DFT results

Compound; Symmetry; System; Method; Remark; Result; experiment
Tc2Sc; I4/mmm; -; r²SCAN; -; "ρ_calc 8.32 g/cc; decomposition energy (negative if stable) 82 meV/atom; cohesive energy per atom 5.76 eV/atom; density of states at the Fermi energy 0.50 per eV per atom"; -
Os6La4O19; I23; -; r²SCAN; -; "metric chroma (C*) 13; CIE 1976 lightness (L*) 49; CIELAB a* 2; colour coordinate b* -13; total solar absorptance of a smooth, flat surface 76 %; luminous transmittance in daylight (10 nm film) 83 %"; -
BiDy2PrCs4S8; C2/m; -; HSE06; 4f levels left out; calculated band gap Eg 2.9 eV; -
ordered ScGa0.5Al0.5; Fm-3m; spin-orbit: if heavy; r²SCAN; -; r2SCAN square-wire resistivity ρ (w = 8 nm, T = 300 K, any SOC correction included) 43.1 μΩ cm; -
MgB2O4; I41/acd; -; r²SCAN; without LO-TO splitting; highest Γ-point phonon frequency 1525 1/cm; -
NdSi3O; P-3m1; -; r2SCAN+rVV10; -; "ρ_calc 4.17 g/cc; decomposition energy (negative if stable) 52 meV/atom"; -
V2Ca3O8; C2/c; -; HSE06; -; "calculated Eg^dir 5.25 eV; ρ_calc 3.52 g/cc; decomposition energy (negative if stable) -1 meV/atom"; "V2Ca3O8 (II, trigonal, R3c): density = 3.172 g/cm³; V2Ca3O8 (R3c): band gap = 3.55 eV (powder, UV-vis diffuse reflectance)"
HgAgAsF6; P312; -; r2SCAN+rVV10; -; volume 15 A^3/atom; -
Tm7S9; R-3; -; r²SCAN; -; "current spin polarization (I_maj − I_min)/(I_maj + I_min) 0.00 %; smallest principal value of the plasma frequency tensor 1.82 eV; largest principal plasma frequency 4.13 eV; ρ0λ 26.7 10⁻¹⁶ Ω m²; ρλ figure of merit along the optimum axis 19.5 10⁻¹⁶ Ω m²; ρ0λ along the worst transport axis 98.8 10⁻¹⁶ Ω m²"; -
BeMn2Dy2B7; Pmc21; double counting: fixed, bands: r2scan, kelvin: 600; r2SCAN+DMFT at 600 K with a fixed double counting; -; "relative resistivity variation (assumed scattering rate 1/τ → 0.1/τ) 26 %; κe(600 K) from paramagnetic DMFT 4.4 W m⁻¹ K⁻¹"; -
In2Se3; R-3m; carriers: electrons, per-atom: 0.05; r²SCAN; -; "r2SCAN superconducting Tc for n-type doping of 0.05 electrons/atom 0.0 K; Tc (anisotropic, r2SCAN, 0.05 e⁻/atom doping) 0.1 K; r2SCAN λep at 0.05 e⁻/atom doping 0.32; logarithmic average phonon frequency ω_log at a doping of 0.05 electrons per atom in r2SCAN 10.5 meV"; -
ordered GeSe0.75S0.25; R3m; -; r2SCAN+rVV10; -; "ρ_calc 5.03 g/cc; decomposition energy (negative if stable) 14 meV/atom; cohesive energy per atom 3.67 eV/atom"; -